Crystal, Space group, System, Method, Remark, Result, measured
Ag3BrI2, "Imm2, orthorhombic", -, r²SCAN, -, computed minimum direct energy gap 1.653 eV, -
HfO2Se2Zr, "Pmm2, orthorhombic", at 8 GPa, PBEsol, without LO-TO splitting, highest phonon wavenumber at q = 0 (without LO–TO splitting) 563 cm^-1, -
CrIr3 intermetallic, "Pm-3m, cubic", +0.75% shear strain between [110] and [001], HSE06, -, electronic density of states near the Fermi level (within about 0.2 eV) 0.516 states/eV per atom; DOS spin polarization near EF 40.84 %; largest local magnetic moment (spin contribution) 2.914 μB, -
neptunium cobalt germanide (NpCo2Ge2), "I4/mmm, tetragonal", -, HISS, -, computed Eg 0.0 eV, -
Li4ZrS4, I-42m, -, PET-OMAD-S (machine-learned potential), -, C44 3.26 GPa; VRH Poisson's ratio 0.359; polycrystalline longitudinal sound velocity 4.093 km/s; transverse elastic wave velocity in the polycrystal 1.919 km/s; elastic Debye temperature θD 231.6 K, -
PtCo3 intermetallic, "Imm2, orthorhombic", -, HSE06, doubtful: it includes the strain energy of another functional's geometry, ΔHf -0.2 eV atom⁻¹, -
Y6IrO12, R-3, -, MACE-MPA-0 (machine-learned potential), -, atomic volume 14 Å³/atom, -
TiFe4In intermetallic, "F-43m, cubic", "+2.4% biaxial strain in the (111) plane, other dimensions held", WC, doubtful, net spin moment 1.1 Bohr magnetons per atom, -
niobium(II) sulfide, "P6_3/mmc, hexagonal", started as wurtzite, GFN1-xTB (tight binding), -, atomic volume 21 Å³/atom, NbS (P-6m2): volume = 15.55 Å³/atom (diffraction)
CoRh3P4S4, R3, -, TASK, -, effective mass of electrons 0.65 m_e, -
chromium indium phosphide (Cr6InP), "Pm-3, cubic", on the lattice of Cr6AlP, r2SCAN+rVV10, -, electronic density of states near the Fermi level (within about 0.2 eV) 0.641 states/eV per atom, -
Ge3Ru4Si3, "C222, orthorhombic", -, BLYP, -, computed Eg 0.3 eV, -